With DFT-PBEsol, we obtain for beta-gallium nitride a calculated widest DOS gap near the Fermi level EF of 1.718 eV and a calculated energy gap between occupied and unoccupied states of 1.718 eV. In the lab, it shows a band gap of 3.3 eV (cubic).

Calculations on substitutional Ag on the Ni site (Ag_Ni) (site 2 of 3) in Ba6Ni5O15 (barium nickel oxide) (space group R32) (substituted fraction x = 1/5) with DFT-PBEsol (remark: doubtful: the moment doesn't fit the electron count, so bands are partly filled on this k-mesh) yield a calculated widest DOS gap near the Fermi level EF of 0.384 eV and a calculated energy gap between occupied and unoccupied states of 0.000 eV.

Calculations on intermetallic Ru2Rh (space group P-3m1) with r2SCAN+SOC yield an average DOS within approximately ±0.2 eV of the Fermi level of 0.971 states/eV per atom.

With DFT-HSE06, we obtain for substitutional O on the N site (O_N) (site 7 of 8) in InGa7N8 (indium gallium nitride) (space group Pm) (substituted fraction x = 1/16) (remark: doubtful: it includes the strain energy of another functional's geometry) a substitution energy of -0.59 eV.

With DFT-HSE06, we obtain for a HgCu2GeS3Te(010) slab (space group Cm) (7.9 Å thick film) a valence band maximum below the vacuum level of 6.14 eV.

With DFT-r2SCAN, we obtain for intermetallic MgLaPt4Al2 (space group R-3m) an average DOS within approximately ±0.2 eV of the Fermi level of 0.355 states/eV per atom.

Calculations on CoSrSeO6 (space group P312) with DFT-PBEsol yield an average DOS within approximately ±0.2 eV of the Fermi level of 0.483 states/eV per atom, a spin polarization around the Fermi energy of -98.49 %, an isotropic shear modulus μ (Hill approximation) of 52.47 GPa, a Young's modulus (Voigt–Reuss–Hill average) of 137.1 GPa, a C11 of 249.1 GPa and a C12 of 112.7 GPa.

Calculations on a neutral W-on-Zr antisite in ZrW2O8 (space group Pmn21) (44-atom cell) with DFT-HSE06 yield an average nearest-neighbor outward relaxation at the defect site of -0.079 Å and a greatest distance moved by any host atom of 0.120 Å.

With DFT-PBEsol, we obtain for intermetallic TiW5AlCu (space group Pmm2) an average DOS within approximately ±0.4 eV of the Fermi level of 0.880 states/eV per atom and an energy of mixing ΔE_mix (reference states: TiW5Al2 and TiW5Cu2, both in space group P-4m2) of 18.36 meV/atom.

Calculations on substitutional Cs on the Ba site (Cs_Ba) in intermetallic BaZnGa (space group P6_3/mmc) (substituted fraction x = 1/8) with DFT-r2SCAN yield a substitution energy of 1.77 eV.

With B1WC, we obtain for substitutional Ni on the Si site (Ni_Si) (site 1 of 2) in beta-B3Si (substituted fraction x = 1/8) (remark: doubtful) a calculated widest DOS gap near the Fermi level EF of 1.038 eV and a calculated energy gap between occupied and unoccupied states of 1.038 eV. As measured, undoped B3Si (Imma) has a band gap of 2.0 eV (diffuse reflectance).

Calculations on substitutional K on the Sr site (K_Sr) in Sr2Pd3GaGe4 (strontium palladium gallium germanide) (space group C222) (substituted fraction x = 1/6) with DFT-HSE06 yield an average DOS within approximately ±0.4 eV of the Fermi level of 0.357 states/eV per atom.

Calculations on substitutional Te on the Br site (Te_Br) in PdSe6Br2 (space group P-1) (substituted fraction x = 1/6) with TM yield a calculated widest DOS gap near the Fermi level EF of 0.507 eV and a calculated energy gap between occupied and unoccupied states of 0.074 eV.

Calculations on intermetallic Ta4Mo (space group R-3m) with DFT-HSE06 yield a calculated E_gap of 0.00 eV.

With r2SCAN+D3(BJ), we obtain for substitutional Re on the W site (Re_W) (next to 1 S and 5 Se) in W3TaS3Se5 (space group P1) (substituted fraction x = 1/6) an a-axis lattice constant of 3.279 Å, a unit-cell edge length b of 5.681 Å, a c-axis lattice parameter of 12.93 Å, a mean distance between the dopant and its 6 nearest neighbours of 2.496 Å and a relative change in mean atomic volume of -2.159 %.

With MS-PBEl, we obtain for YScIn2N4 (space group P21/m) a calculated widest DOS gap near the Fermi level EF of 1.286 eV and a calculated energy gap between occupied and unoccupied states of 1.286 eV.

Calculations on the (100) surface of BaScSi (space group P4/nmm) (11.9 Å film) with DFT-r2SCAN yield an E_vac − EF of 2.84 eV.

Calculations on the neutral O vacancy (V_O) (next to 1 Ir) in Ba2IrO4 (barium iridium oxide) (space group I4/mmm) (35-atom supercell, referenced to the pure elements) with mBEEF (remark: doubtful: it includes the strain energy of another functional's geometry) yield a formation energy of 3.72 eV.

Calculations on a neutral Ga-on-Sb antisite in RbGaSbH (space group P3m1) (36-atom cell, from the pure elements) with MS0 (remark: doubtful: it includes the strain energy of another functional's geometry) yield a formation energy of 1.56 eV.

Calculations on substitutional S on the O site (S_O) in aluminum monoxycarbide (Al2CO) (space group I-42d) (substituted fraction x = 1/8) with MS2 (remark: doubtful: it includes the strain energy of another functional's geometry) yield a substitution energy of 4.19 eV.

With PET-MAD-S 1.6 (machine-learned potential), we obtain for intermetallic La3Pd3PtGa4 (space group Imm2) a bulk modulus B of 78 GPa.

Calculations on a 2D slab of 14H-lead iodide (2 layers thick) with DFT-HSE06 yield a calculated lowest direct bandgap of 3.215 eV. In the lab, PbI2 (R-3m) shows a band gap of 2.98 eV (film, 1 layer, scanning tunnelling spectroscopy).

Calculations on a neutral Au-on-Al antisite (8-fold site) in La3Au8Al3 (space group P-1) (28-atom cell) with DFT-PBEsol yield an average DOS within approximately ±0.4 eV of the Fermi level of 0.510 states/eV per atom.

With DFT-r2SCAN, we obtain for a TaLa2N3O(100) slab (space group Immm) (5.9 Å thick film) a valence band maximum below the vacuum level of 2.82 eV.

With DFT-HSE06, we obtain for substitutional Ir on the Co site (Ir_Co) (site 3 of 3) in intermetallic Mn3Co5Ni2 (space group P4/mmm) (20% Ir substitution) (remark: not the ground state; doubtful) a total spin moment per cell of 19.91 μB and a max. atomic spin moment ms of 3.854 μB.

Calculations on intermetallic Co4MnAlGa2 (space group P4/mmm) with SevenNet-0 (machine-learned potential) yield an energy of mixing ΔE_mix (reference states: Co2MnGa and Co2AlGa, both in space group Fm-3m) of 24.50 meV/atom.

Calculations on IrSF (space group P3m1) with HSE06+D3(BJ) yield a calculated lowest direct bandgap of 3.177 eV.

Calculations on an intermetallic MnFeAl2(110) slab (space group Fm-3m) (4.1 Å thick film) with rev-vdW-DF2+SOC (remark: doubtful: it includes the strain energy of another functional's geometry) yield a γ_surf of 1.89 J m⁻².

Calculations on a Ga3PAs2(110) slab (space group C222_1) (10.6 Å thick film) with HISS+SOC yield a valence band maximum below the vacuum level of 5.50 eV.

Calculations on a 2D slab of Sb6S3Se2Te4 (space group Cm) (2 layers thick) with r2SCAN+D3(BJ) (remark: doubtful) yield a valence band maximum below the vacuum level of 4.99 eV.

With DFT-HSE06, we obtain for the (100) surface plane of strontium trisulfide (SrS3) (space group P-42_1m) (10.0 Å thick film) an average distance from each atom to its closest neighbor of 2.298 Å, a distance between the top and bottom atomic planes of the slab of 9.279 Å and a minimum interatomic distance of 2.048 Å.

Calculations on intermetallic Sc3AgIn2 (space group P-3m1) with BEEF-vdW yield an average DOS within approximately ±0.4 eV of the Fermi level of 0.864 states/eV per atom.